Calculated properties

Crystal; Symmetry; Functional; Volume [Å³ per atom]; lab value
SnMnAgTlBr6; R3; PBEsol; 30; -
Ga2S2Te; Cc; PET-OMAD-S+D3(BJ) (machine-learned potential); 24; -
CsMo3S3; P63/m; r²SCAN+rVV10; 23; -
Hf3Y2La2; Amm2; r2SCAN; 29; -
Pb2CN2BrCl; Cm; r2SCAN; 23; -
GaIn2Sc6Al3N12; P-1; PET-OMat-S (machine-learned potential); 11; -
K2PtBr4; P4/mmm; PBEsol; 33; -
CoSbTe; P21/c; r2SCAN; 21; -
Pd2AuZn; P4/mmm; r2SCAN; 15; -
K2LiHgF6; Fm-3m; SevenNet-0 (machine-learned potential); 15; -
Rh2NdGe2; I4/mmm; PBEsol; 18; volume = 17.87 Å³/atom (diffraction)
AlNi2TaGe2; I4mm; BEEF-vdW; 14; -
PdRuWSi3; Pmm2; PBEsol; 16; -
ZnInLaTeSe2; Pm; MACE-MPA-0 (machine-learned potential); 33; -
Zn2Hg2CdSe5; Imm2; LDA; 25; -
BiLa4Sb2Te; P-1; r2SCAN; 35; -
Ca6Ba; R-3; AM05; 42; -
Al2Ga3P4As; Cm; PET-OMat-S (machine-learned potential); 21; -
Ag2BaF12; P-4m2; rev-vdW-DF2; 17; -
Cu4Ag3; Fmmm; PBEsol; 14; -
ceria (CeO2); Fm-3m; PBEsol; 13; volume = 13.18 Å³/atom (298 K, diffraction)
GaPt2Y; P63/mmc; r2SCAN; 19; -
Co5Te6; R-3; PET-OMat-S (machine-learned potential); 19; -
RhPt2Sn4; C2/m; HSE06; 21; -
NiIrY2; Amm2; r2SCAN; 21; -
Sc3NiZn2; P2/m; r2SCAN; 17; -
tungsten digermanide (WGe2); Fmmm; r2SCAN; 15; -
ScK3H6; C2/m; r2SCAN; 18; -
Ru2Al3; I4/mmm; PBEsol; 14; -
stannic oxide (SnO2); P6222; rigid-ion Morse (force field); 24; SnO2 (P42/mnm): volume = 11.91 Å³/atom (diffraction)
ordered Mg0.5Zn0.5F; R-3m; PBEsol; 16; -
AlPdRhZr; I-4m2; PET-OMat-S (machine-learned potential); 16; -